Within HSE12+SOC, ordered Zr0.5Ti0.5Ta5 (space group C2/m) (remark: doubtful: it includes the strain energy of another functional's geometry) is found to have a mixing enthalpy with respect to Cmmm TiTa5 and Cmmm ZrTa5 of 5.978 meV per atom.
Within PBEsol, ZrScMg (space group I4mm) is found to have an average volume per atom of 22.6 Å³/atom.
Zn2AgPd (space group Fm-3m) was studied in PET-OMAD-S (machine-learned potential) (remark: without LO-TO splitting), where its highest optical phonon frequency at Γ equals 182 cm-1.
CaGe4O9 (space group C2) ((010) in-plane biaxial strain of +0.5%) was studied in HSE06, where its computed lowest direct bandgap equals 5.151 eV.
Within HSE06, TiO (space group P-62m) ((10-10) in-plane biaxial strain of -1.6%) is found to have an average volume per atom of 9.9 Å³/atom. Measurements on unstrained TiO (Fm-3m) find a volume of 9.89 Å³/atom (diffraction).
Within PET-OMat-S (machine-learned potential), Mn3BeSe4 (space group R3m) (remark: not the ground state) is found to have a G_Hill of 16.17 GPa, a Young's modulus (Voigt–Reuss–Hill average) of 43.63 GPa, an elastic stiffness constant C11 of 67.52 GPa, an elastic stiffness constant C12 of 31.24 GPa, an elastic stiffness constant C13 of 36.67 GPa and an elastic stiffness constant C33 of 97.29 GPa.
Within EV93, ZnSnTe2 (space group R3m) is found to have an average electron effective mass of 0.30 m₀.
LaBrI2 (space group P21/m) was studied in optB88-vdW (remark: doubtful: it includes the strain energy of another functional's geometry), where its formation enthalpy equals -2.12 eV/atom.
Within r²SCAN, CsKAs2O4 (space group C2) (on the lattice of CsKSb2O4) (remark: without LO-TO splitting) is found to have a highest optical phonon frequency at Γ of 710 cm-1.
Al2Au2CaSr (space group P-3m1) was studied in SevenNet-0 (machine-learned potential), where its compression modulus equals 46 GPa.
Mg3Cd3S2Se4 (space group P3m1) was studied in r²SCAN, where its mass density equals 4.148 g/cm3, its average nearest-neighbour interatomic distance equals 2.547 Å, its lattice constant a equals 4.218 Å, its length of lattice vector c equals 20.53 Å and its average nearest-neighbor distance at the 4-coordinate Mg site equals 2.549 Å.
Pd2W (space group Immm) (biaxially strained by +3% in the (001) plane, cell otherwise fixed) was studied in r²SCAN (remark: without LO-TO splitting), where its highest optical phonon frequency at Γ equals 208 cm-1.
Within r²SCAN, Mg3P2 (space group P-3m1) is found to have an average electron effective mass of 0.34 m₀.
ZnAg2Ca3 (space group Cmmm) was studied in PBEsol, where its ρ(300 K) equals 14.5 μΩ-cm.
Zn2MgBeS4 (space group P-42m) was studied in PBEsol, where its average volume per atom equals 18.6 Å³/atom.
Within PBEsol, RbO2Cl (space group Cmcm) ((001) in-plane biaxial strain of -0.5%) is found to have a ⟨ε_∞⟩ of 2.606 and a directionally averaged long-wavelength refractive index of 1.614.
Within PBEsol, LaBaCl5 (space group C2/c) is found to have an average volume per atom of 26.5 Å³/atom.
PtIrSr2C2 (space group Pmmm) was studied in HISS, where its computed electronic band gap equals 0.00 eV.
Within r²SCAN, SrH2PbO2BrCl (space group Cm) is found to have a lattice constant a of 11.44 Å, a b-axis length of 4.024 Å, a length of lattice vector c of 7.326 Å, a mass density of 4.915 g/cm3, an average nearest-neighbour interatomic distance of 1.779 Å and a lattice angle β of the conventional cell of 117.2 degrees.
AgSrO2 (space group P4/mmm) was studied in PBEsol+D3(BJ), where its formation enthalpy equals -1.61 eV/atom.
Within HLE16, Ba2Li2PAs (space group P-6m2) is found to have a ⟨ε_∞⟩ of 6.961 and a directionally averaged long-wavelength refractive index of 2.638.
Within HSE06, WZr3 (space group Immm) is found to have a computed electronic band gap of 0.00 eV.
NbAlO4 (space group P21/c) was studied in MACE-MPA-0+D3(BJ) (machine-learned potential), where its average volume per atom equals 10.6 Å³/atom.
AlAgMg2Se4 (space group I-42m) was studied in PET-OMAD-S (machine-learned potential) (remark: without LO-TO splitting), where its highest optical phonon frequency at Γ equals 344 cm-1.
ZrKF5 (space group Immm) was studied in PET-MAD-S 1.6 (machine-learned potential), where its formation enthalpy equals -3.79 eV/atom.
Within PBEsol, HgLi2SiTe4 (space group I-42m) is found to have a formation enthalpy of -0.42 eV/atom.
Within HSE06, Hg2Mg2Se3Te (space group P3m1) ((0001) in-plane biaxial strain of +1%) is found to have an average volume per atom of 29.9 Å³/atom.
CrBiO3 (space group R3c) was studied in DSH, where its computed lowest direct bandgap equals 4.168 eV and its largest on-site spin moment equals 2.636 μB. Experimentally, CrBiO3 (monoclinic distorted perovskite, C2/c) has an ordered moment of 2.55 μB (powder, for Cr, neutron diffraction).
Cu3AuAg (space group C2/c) was studied in r²SCAN, where its computed electronic band gap equals 0.00 eV.
Al3Ru4Nb (space group Pmmm) was studied in PBEsol, where its elastic-constant Debye temperature T_D equals 495.3 K.
Within r²SCAN, Zn2CdTe3 (space group Cc) is found to have a computed electronic band gap of 1.52 eV.
AuAgS4 (space group P2/c) was studied in r²SCAN, where its average electron effective mass equals 0.30 m₀.